As measured, CuGaO2 (rhombohedral delafossite, R-3m) has a highest zone-centre phonon of 729 cm⁻¹ (Raman spectroscopy). PET-MAD-S 1.6 (machine-learned potential) predicts that 2H-CuGaO$_{2}$ (remark: without LO-TO splitting) has a top optical phonon of 757 cm⁻¹.

In the lab, unstrained TiO2 (anatase, I41/amd) shows a smallest direct gap of 3.98 eV (experiment quoted from earlier work). LAK gives the titanium oxide TiO$_{2}$ (Pca2$_{1}$) (fixed HfO$_{2}$ cell) a calculated smallest direct gap of 2.481 eV.